{"compound": "PTFE", "space_group": "#62", "method": "r2SCAN+rVV10", "net magnetic moment μ [μB per atom]": 0.0}
{"compound": "Hf32O15N32", "space_group": "P1", "method": "DFT (r2SCAN)", "net magnetic moment μ [μB per atom]": 0.0}
{"compound": "MnNiAl2", "space_group": "I4/mmm", "method": "DFT (r2SCAN)", "net magnetic moment μ [μB per atom]": 0.0, "experiment": "Ni0.5Mn0.5Al (alloy, Pm-3m): saturation moment per atom = 0.385 μB (4 K, vibrating sample magnetometry)"}
{"compound": "KNi₄P₃", "space_group": "#123", "method": "DFT (PBEsol)", "net magnetic moment μ [μB per atom]": 0.0}
{"compound": "PbCd₃Ti₄O₁₂", "space_group": "#148", "method": "DFT (r2SCAN)", "net magnetic moment μ [μB per atom]": 0.0}
{"compound": "niobium mononitride", "space_group": "#109", "method": "DFT (r2SCAN)", "net magnetic moment μ [μB per atom]": 0.0}
{"compound": "wurtz-stannite Cu₂CdSiSe₄", "method": "DFT (r2SCAN)", "net magnetic moment μ [μB per atom]": 0.0}
{"compound": "KNa7Ba4Mg4(PO4)8", "space_group": "P1", "method": "DFT (r2SCAN)", "net magnetic moment μ [μB per atom]": 0.0}
{"compound": "MoSb₂O₆(SO₄)₂", "space_group": "#148", "method": "r2SCAN+rVV10", "net magnetic moment μ [μB per atom]": 0.0}
{"compound": "CaY₂Al₆", "space_group": "#141", "method": "DFT (r2SCAN)", "net magnetic moment μ [μB per atom]": 0.0}
{"compound": "Sc₄Zr₃Ta₄C₈", "space_group": "#12", "method": "DFT (r2SCAN)", "remark": "the magnetic order is undecided", "net magnetic moment μ [μB per atom]": 0.1}
{"compound": "La₂Th", "space_group": "#71", "method": "r2SCAN+rVV10", "net magnetic moment μ [μB per atom]": 0.0}
{"compound": "In3AsSe6", "space_group": "P-1", "method": "r2SCAN+rVV10", "net magnetic moment μ [μB per atom]": 0.0}
{"compound": "ReTeSeCl₄", "space_group": "#82", "method": "HSE06+D3", "net magnetic moment μ [μB per atom]": 0.0}
{"compound": "Li₃Nb₁₆O₃₂", "space_group": "#2", "method": "DFT (r2SCAN)", "net magnetic moment μ [μB per atom]": 0.0}
{"compound": "Ti3N2S", "space_group": "P63/mmc", "method": "DFT (r2SCAN)", "net magnetic moment μ [μB per atom]": 0.0}
{"compound": "Pa2Ni9P", "space_group": "R3m", "method": "DFT (r2SCAN)", "net magnetic moment μ [μB per atom]": 0.0}
{"compound": "Lu₂UZrO₈", "space_group": "#82", "method": "hybrid DFT (HSE06)", "net magnetic moment μ [μB per atom]": 0.0}
{"compound": "LaGeSbO₆", "space_group": "#149", "method": "hybrid DFT (HSE06)", "net magnetic moment μ [μB per atom]": 0.0}
{"compound": "Y₁₇Zr₂₀N₄₀", "space_group": "#166", "method": "DFT (PBEsol)", "net magnetic moment μ [μB per atom]": 0.0}
{"compound": "YInSe3", "space_group": "R3m", "method": "vdW-DF3-opt2", "net magnetic moment μ [μB per atom]": 0.0}
{"compound": "CoZnGe", "space_group": "#129", "method": "DFT (r2SCAN)", "net magnetic moment μ [μB per atom]": 0.0}
{"compound": "K4Be3O5", "space_group": "C2/c", "method": "DFT (r2SCAN)", "net magnetic moment μ [μB per atom]": 0.0}
{"compound": "Hg3CdS4", "space_group": "I-42m", "method": "r2SCANh", "net magnetic moment μ [μB per atom]": 0.0}
{"compound": "Mg₃RuI₈", "space_group": "#166", "method": "HSE06+D3", "net magnetic moment μ [μB per atom]": 0.0}
{"compound": "CaY₁₄HfON₁₅", "space_group": "#123", "method": "r2SCAN+rVV10", "net magnetic moment μ [μB per atom]": 0.0}
{"compound": "RbCu₃Se₂", "space_group": "#164", "method": "DFT (r2SCAN)", "net magnetic moment μ [μB per atom]": 0.0}
{"compound": "W₄O₁₃", "space_group": "#1", "method": "DFT (r2SCAN)", "net magnetic moment μ [μB per atom]": 0.0}
{"compound": "Ti24N31", "space_group": "C2/m", "method": "DFT (r2SCAN)", "net magnetic moment μ [μB per atom]": 0.0}
{"compound": "BaSrIr", "space_group": "R-3m", "method": "vdW-DF-cx", "net magnetic moment μ [μB per atom]": 0.0}
{"compound": "Sr₂Nb₂SiO₇", "space_group": "#26", "method": "DFT (r2SCAN)", "net magnetic moment μ [μB per atom]": 0.0}
{"compound": "Nd2Ni2In", "space_group": "Cmmm", "method": "DFT (r2SCAN)", "remark": "4f moments left out", "net magnetic moment μ [μB per atom]": 0.0}